Computed values

* Al1 In1 O3 [I4/mcm]: MACE-MPA-0 (machine-learned potential) volume per atom 10.2 A^3/atom
* Hf2Ti2AlN3 [P63/mmc], +1% biaxial strain in the (0001) plane: PBE volume per atom 12.8 A^3/atom
* 2H-tungsten(IV) telluride: rVV10 volume per atom 26.8 A^3/atom
* Nb1 O8 Rb3 [I-42m], -1% biaxial strain in the (100) plane: r2SCAN volume per atom 16.5 A^3/atom
* magnesium monosulfide [P3m1], +1% biaxial strain in the (0001) plane: PBE volume per atom 23.4 A^3/atom [experimental value: unstrained MgS (Fm-3m): volume 17.61 Å³/atom (diffraction)]
* hafnium(IV) chloride [P2/c]: LDA volume per atom 24.7 A^3/atom [experimental value: volume 27.35 Å³/atom (diffraction)]
* aluminum orthotantalate [Cmmm], +2% biaxial strain in the (100) plane: PBEsol volume per atom 10.7 A^3/atom [experimental value: unstrained AlTaO4 (C2/m): volume 11.73 Å³/atom (diffraction)]
* O7 S1 Si2 Zr2 [Cm]: r2SCAN volume per atom 12.4 A^3/atom
* C1 Ge4 Si3 Sn2 [R3m], +3% biaxial strain in the (0001) plane: PET-OMAD-S (machine-learned potential) volume per atom 22.4 A^3/atom
* Ge1 N4 Si2 [Cc]: PBE volume per atom 10.3 A^3/atom
* Co4 Ni1 Rh1 [P3m1], at 6 GPa: PBEsol volume per atom 10.8 A^3/atom
* CdHgTe2 [R3m]: SevenNet-l3i5 (machine-learned potential) volume per atom 36.7 A^3/atom
* Hf4 N3 [I4/mmm]: PBEsol volume per atom 13.0 A^3/atom
* hexagonal diamond (carbon): LDA volume per atom 5.6 A^3/atom [experimental value: volume 5.66 Å³/atom (diffraction)]
* Nb1 O4 Sb1 [Cmmm]: PBEsol volume per atom 13.3 A^3/atom [experimental value: Nb1 O4 Sb1 (Pna21): volume 13.47 Å³/atom (diffraction)]
* ScTaC2 [R-3m]: SevenNet-0 (machine-learned potential) volume per atom 12.1 A^3/atom
* ordered W0.75Mo0.25O3 [P4/mmm]: PBE volume per atom 13.8 A^3/atom
* Ge2 Pd2 Sr1 [I4/mmm]: SevenNet-0 (machine-learned potential) volume per atom 20.5 A^3/atom
* ordered PbZr0.5Ti0.5O3 [P4mm]: PBE volume per atom 14.2 A^3/atom
* Hf2 O6 Pb1 Sn1 [Amm2]: r2SCAN volume per atom 14.3 A^3/atom
* Fe1 Ni4 Pt1 [P3m1], -1% biaxial strain in the (0001) plane: EAM (force field) volume per atom 11.4 A^3/atom
* ordered Na0.5K0.5Cl [R-3m]: PBE+D3(BJ) volume per atom 26.1 A^3/atom
* Hf4ZrCN4 [Imm2], -2.4% biaxial strain in the (001) plane: r2SCAN volume per atom 11.4 A^3/atom
* rock-salt potassium fluoride, at 4 GPa: PET-MAD-S 1.6 (machine-learned potential) volume per atom 17.2 A^3/atom [experimental value: KF (Fm-3m) at ambient pressure: volume 19.11 Å³/atom (diffraction)]
* Fe2 Ni9 Pt1 [P4/mmm]: LDA volume per atom 10.6 A^3/atom
* Rh6 Ta1 W1 [P4/mmm]: PET-OMat-S (machine-learned potential) volume per atom 14.6 A^3/atom
* ordered Hf0.25Zr0.75O2 [P-42m]: SevenNet-l3i5 (machine-learned potential) volume per atom 11.6 A^3/atom
* Co1 Pd3 Si4 [Pm], at 8 GPa: PET-OMat-S (machine-learned potential) volume per atom 13.5 A^3/atom
* iron trichloride [Pm-3m], at 8 GPa: PBEsol volume per atom 22.8 A^3/atom [experimental value: FeCl3 (R-3) at ambient pressure: volume 23.04 Å³/atom (diffraction)]
* ordered Ba0.25Ca1.75ZnS3 [Pm]: PBE volume per atom 22.3 A^3/atom
* rock-salt vanadium(IV) carbide, +2% biaxial strain in the (001) plane: SCAN volume per atom 9.2 A^3/atom [experimental value: unstrained VC (Fm-3m): volume 9.14 Å³/atom (diffraction)]
* Co6 Mo1 Ta1 [P4/mmm]: WC volume per atom 11.4 A^3/atom